First-principles data

[PBE] KCu2NbSe4 in Ama2, No. 40 (remark: doubtful): me* = 1.43 m_0
[PBE] YCd2 in P6/mmm, No. 191: DOS near EF (about ±0.2 eV) = 0.720 states/eV per atom, mean Fermi speed = 5.310 10⁵ m/s
[HSE06+D3(BJ)] NaLiI6O16 in P-4, at 10 GPa: calculated minimum vertical band gap = 3.866 eV
[LDA] Ag2GaAlS4 in Aem2 (remark: doubtful: it includes the strain energy of another functional's geometry): energy relative to the I-4 ordering = 59.96 meV per atom
[HSE06] VPO5 in C2/c, No. 15: calculated Eg = 2.29 eV
[PBEsol] sudburyite (PdSb), initial structure: P63/mmc: DOS near EF (about ±0.2 eV) = 0.462 states/eV per atom
[GW (G₀W₀@PBE)] Ga2AlAs3 in I-4m2, No. 119, +3% uniaxial strain parallel to [110]: calculated Eg = 1.21 eV
[PBE] SrNi2Al9 in P6/mmm, No. 191: unit-cell parameter a = 7.913 Å, c = 3.935 Å
[PBEsol] Ti5S8 in C2/m, No. 12: DOS near EF (about ±0.4 eV) = 0.525 states/eV per atom
[RPBE] SnTiS2Se2, two-dimensional structure (remark: doubtful): E_vac − EF = 5.44 eV
[PBEsol] Ga2PC2 in I4/mmm, No. 139: DOS near EF (about ±0.2 eV) = 0.356 states/eV per atom
[GFN1-xTB (tight binding)] δ′-Ti2N in I41/amd, No. 141, (100) in-plane biaxial strain of -0.5%: energy relative to the unstrained structure = 0.144 meV per atom, half-trace of the in-plane stress tensor (compression negative) = -0.864 GPa
[r2SCAN] Zn2HfSiO6 in P21/c: calculated Eg = 4.04 eV
[PBEsol] Na6S5O in P31m, +2.4% biaxial strain in the (0001) plane: me* = 0.34 m_0
[rev-vdW-DF2] pyrite-type PdSe2, +2.4% uniaxial strain parallel to [001]: DOS near EF (about ±0.4 eV) = 0.559 states/eV per atom, energy relative to the unstrained structure = 0.918 meV per atom, σ_uniaxial (tensile > 0) = 0.615 GPa
[PBE] orthorhombic BiF3, (001) in-plane biaxial strain of -3%: mean atomic volume = 14.7 Å3/atom; vs measured: unstrained BiF3 (Fm-3m): volume 12.09 Å³/atom (295 K, diffraction)
[LDA] ScInGa2O6 in R3, No. 146, (0001) in-plane biaxial strain of -0.5%: mean atomic volume = 10.5 Å3/atom
[TPSS] Pb2LaIrO6 in R-3, No. 148 (remark: doubtful: it includes the strain energy of another functional's geometry): heat of formation = -1.54 eV atom⁻¹
[PBE] Na2ZnO2 in Ibam, No. 72: lowest zone-center optical phonon frequency (negative if imaginary) = -69.51 cm-1, average high-frequency dielectric constant = 3.627, zero-frequency electronic refractive index (directional average) = 1.905
[LDA] ordered Zr0.5Ti0.5O2 in P21, No. 4, -1.5% uniaxial strain parallel to [010]: energy relative to the unstrained structure = 2.151 meV per atom, σ_uniaxial (tensile > 0) = -4.324 GPa
[MACE-MPA-0 (machine-learned potential)] La2Ni2I in P-6m2, No. 187, (11-20) in-plane biaxial strain of -0.75%: mean atomic volume = 26.5 Å3/atom
[PBE+U] KCoF4 in Amm2: heat of formation = -2.52 eV atom⁻¹
[PET-OMat-S (machine-learned potential)] LiNbTeO6 in R3, No. 146: lowest zone-center optical phonon frequency (negative if imaginary) = 159.1 cm-1
[RPBE] cubic Laves phase SrPd2 in Fd-3m (remark: without LO-TO splitting): ω_max(Γ) = 185 cm-1
[PBE] Ba4HfO6 in R-3c, +1% biaxial strain in the (0001) plane: unit-cell parameter a = 10.56 Å, c = 12.87 Å, density = 6.607 g cm⁻³, mean nearest-neighbour distance = 2.373 Å, shortest O–neighbor distance in the first coordination shell = 2.137 Å, longest center-to-vertex distance in the O coordination polyhedron = 2.137 Å
[PET-MAD-S 1.6 (machine-learned potential)] CsCl-type LiAu: mean atomic volume = 15.0 Å3/atom
[PBE] Sm6V2Ga in Immm: mean atomic volume = 27.4 Å3/atom
[PBEsol] rock-salt ScN in Fm-3m, No. 225, (001) in-plane biaxial strain of +0.8%: mean atomic volume = 11.3 Å3/atom; vs measured: unstrained ScN (Fm-3m): volume 11.46 Å³/atom (diffraction)
[MACE-MPA-0 (machine-learned potential)] Ba2TiSnO6 in P4/mmm, -2% biaxial strain in the (110) plane: energy relative to the unstrained structure = 10.35 meV per atom, half-trace of the in-plane stress tensor (compression negative) = -6.277 GPa
[PBEsol] Ti3Fe5 in Im-3m: DOS near EF (about ±0.2 eV) = 0.651 states/eV per atom, spin polarization around the Fermi energy = 40.38 %, max. atomic spin moment ms = 2.396 μ_B
[r2SCAN] Cu2CdGeSe4 in I-42m, No. 121: mean atomic volume = 23.1 Å3/atom
[LAK] Fe4ZnB4Si in Cmmm, No. 65, nonmagnetic calculation: DOS near EF (about ±0.2 eV) = 0.521 states/eV per atom